* stibnite-type bismuth sulfide: r2SCAN+D4 minimum directional electron effective mass 0.37 m_e, heaviest principal electron mass 1.34 m_e, electron effective mass for density of states calculations 0.81 m_e, energy separation to the next conduction band at the CBM 0.38 eV, smallest vertical gap to the next band up among states near the conduction band edge 0.12 eV, absolute CBM offset between spin channels 0.00 eV; vs lab value: electron mass = 0.76 m_e (polycrystal, 3.4e+19 carriers per cm³, 295 K)
* trigonal ZnGaPS (P3m1, no. 156): HSE06 calculated VBM–CBM gap 1.90 eV
* Hf4SiB7 (P-6m2), spin-orbit: if heavy: the bands' velocities (r2SCAN, with PBEsol's spin-orbit correction) unscreened plasma frequency (r2SCAN, spin-orbit corrected where applicable) 6.03 eV
* orthorhombic ScMg3Si4 (Pmm2, no. 25): r2SCAN incompressibility 78 GPa